DFT results

According to r²SCAN, ordered Sc2As0.5Sb0.5Bi (space group P2/m) has a volume of 25.0 Å³/atom.

At the HSE06 level, ordered Mg0.2Hg0.4Zn0.4Te (space group I-4m2) shows a volume of 32.4 Å³/atom.

According to LC-ωPBE, tetragonal SrHfO3 (+1.5% biaxial strain in the (110) plane, other dimensions held) has a calculated smallest direct gap of 11.12 eV. Experiment gives SrHfO3 (Pnma) a band gap of 6.1 eV (film, spectroscopic ellipsometry).

According to HSE03, ScTiIr (space group P-62m) has a calculated band gap of 0.00 eV.